Simulation summary

C₂₈H₁₂F₄N₄O₂S₂ (P-1), under 4 GPa pressure by HSEsol -> computed band gap 0.76 eV
SbOCl₃ (C2/m) by DFT-LDA (remark: doubtful: it includes the strain energy of another functional's geometry) -> E_f -0.88 eV per atom
Zn7PbSe7Te (P3m1) by r²SCAN -> effective mass of electrons 0.92 m₀
NaMg2AlSeS3 (Cm) by r²SCAN -> atomic volume 23.4 A^3/atom
Ag₂CuAl (P4/mmm) by GGA-PBEsol -> Θ_D (elastic) 286.8 K
BiInCl₆ (R-3) by GGA-PBEsol -> E_f -1.07 eV per atom
BeCd₂SeTe₂ (Imm2) by HSE -> effective mass of electrons 0.14 m₀
Au4Ni2Li3 (C2/m) by PBEsol+DMFT -> long-time d-shell moment in the paramagnet (maximum over sites) 0.308 Bohr magnetons, maximum equal-time d-shell moment 0.989 Bohr magnetons, quasiparticle mass enhancement 1.883
TiVAs (P-62m) by r²SCAN -> E_f -0.83 eV per atom
Mn₅Ni (Amm2) by GGA-PBEsol -> atomic volume 10.3 A^3/atom
ZrHg2Sb (I-4m2), -2.4% biaxial strain in the (001) plane, other dimensions held by WC+SOC -> DOS within ~0.2 eV of E_F 0.479 states/eV per atom, average electron speed at the Fermi level 4.520 10⁵ m/s
Sr₃Ca₃Zn₂ (Pmmm) by r²SCAN -> density 2.836 g/cc, mean nearest-neighbour (NN) spacing 3.413 Å, cell parameter a 5.488 Å, unit-cell edge length b 9.993 Å, c 10.97 Å
In₂AsPS₆ (Pmmn) by HSE -> density 3.280 g/cc, mean nearest-neighbour (NN) spacing 2.292 Å, cell parameter a 7.195 Å, unit-cell edge length b 8.124 Å, c 9.145 Å
TaAg8 (I4/mmm) by MACE-MPA-0 (machine-learned potential) -> atomic volume 18.1 A^3/atom
Pb₃Zn₂Te₅ (R-3m) by r²SCAN -> E_f -0.36 eV per atom
Fe₇Ni (Pmmm) by OFR2 -> magnetization M 2.35 Bohr magnetons per atom
InB₃N₄ (Amm2), biaxially strained by +1.5% in the (010) plane by PET-OMAD-S (machine-learned potential) -> atomic volume 9.9 A^3/atom
Ni₃Sn₄ (P-3m1) by GGA-PBEsol -> E_f -0.18 eV per atom; vs experimental value: Ni3Sn4 (C2/m): formation enthalpy -177.3 kJ/mol, or -0.2625 eV/atom
BaIn₂O₄ (P2₁/m), biaxially strained by +0.8% in the (100) plane by TPSSh -> computed smallest direct gap 3.266 eV; vs experimental value: unstrained BaIn2O4 (monoclinic, P21/c): band gap 2.8 eV (powder, diffuse reflectance)
In₂SSe₂ (Immm) by WC -> atomic volume 24.7 A^3/atom
Bi2S3 (P31c) by MGGAC -> computed band gap 1.67 eV; vs experimental value: Bi2S3 (Pnma): band gap 1.3 eV (298 K)
Sc3P2Bi (P63/mmc), -4.5% uniaxial strain along [0001], other dimensions held by PET-OMat-S (machine-learned potential) -> strain energy 21.50 meV/atom, uniaxial stress (+ tensile, − compressive) -7.345 GPa
V7Cr6 (R-3m), +3% biaxial strain in the (0001) plane by GGA-PBEsol -> atomic volume 12.8 A^3/atom
C₁₆Cl₈N₂ (P-1) by rVV10 -> effective mass of electrons 3.30 m₀